Simulation summary

compound	space group	case	theory	remark	result	measured
Ni3Hg2Ga	P4/mmm, #123	uniaxial ε_[110] = +1.5%, ε⊥ = 0	DFT-LDA	-	electronic density of states near the Fermi level (within about 0.2 eV) 0.580 states/eV per atom	-
Pb2Ge2S3Se3	C2/m	-	DFT-LDA	-	electronic density of states near the Fermi level (within about 0.2 eV) 0.421 states/eV per atom	-
TiPtS2Se2	C2/m	-	PBE+D3(BJ)	doubtful	electronic density of states near the Fermi level (within about 0.2 eV) 0.179 states/eV per atom	-
ScTaPd6	P4/mmm, #123	[110] axis strained uniaxially by -1.5%	DFT (PBE)	doubtful	electronic density of states near the Fermi level (within about 0.2 eV) 0.230 states/eV per atom	-
HfNb	C2/m, #12	-	DFT (PBEsol)	-	electronic density of states near the Fermi level (within about 0.2 eV) 1.305 states/eV per atom	-
CoNiCu2	Cmmm	-	DFT (PBE)	-	electronic density of states near the Fermi level (within about 0.2 eV) 1.237 states/eV per atom; mean Fermi velocity ⟨vF⟩ 2.394 10⁵ m/s; spin polarization near the Fermi level -68.15 %; largest on-site spin moment 1.660 Bohr magnetons; isotropically averaged Drude plasma energy 5.828 eV; orientation-averaged ρλ product 6.530 10⁻¹⁶ Ω m²	-
VMoN2	P-3m1, #164	-	r2SCAN meta-GGA	-	electronic density of states near the Fermi level (within about 0.2 eV) 0.481 states/eV per atom; mean Fermi velocity ⟨vF⟩ 4.898 10⁵ m/s	-
NbSbI	P3m1	-	r2SCAN meta-GGA	-	electronic density of states near the Fermi level (within about 0.2 eV) 0.766 states/eV per atom; mean Fermi velocity ⟨vF⟩ 3.782 10⁵ m/s	-
GdCo5	P6/mmm	-4.5% uniaxial strain along [0001], other dimensions held	WC	-	electronic density of states near the Fermi level (within about 0.2 eV) 1.700 states/eV per atom; spin polarization near the Fermi level -70.92 %; largest on-site spin moment 6.778 Bohr magnetons	-
PdCuSn8	C222	+1.2% uniaxial strain along [100]	DFT (PBE)	-	electronic density of states near the Fermi level (within about 0.2 eV) 0.426 states/eV per atom; stress along the uniaxial loading direction (positive for tension) 0.398 GPa	-
WMnO4	Cmmm, #65	keeping the CrMnO4 lattice	DFT (PBE)	-	electronic density of states near the Fermi level (within about 0.2 eV) 0.536 states/eV per atom; spin polarization near the Fermi level -46.34 %; largest on-site spin moment 2.283 Bohr magnetons	WMnO4 (P2/c): ordered moment = 4.6 μB (for Mn, at a low temperature, by neutron powder diffraction, on a polycrystal)
Co4NiAl5	P4/m, #83	-	PW91	-	electronic density of states near the Fermi level (within about 0.2 eV) 0.560 states/eV per atom; spin polarization near the Fermi level 26.16 %; largest on-site spin moment 0.248 Bohr magnetons	-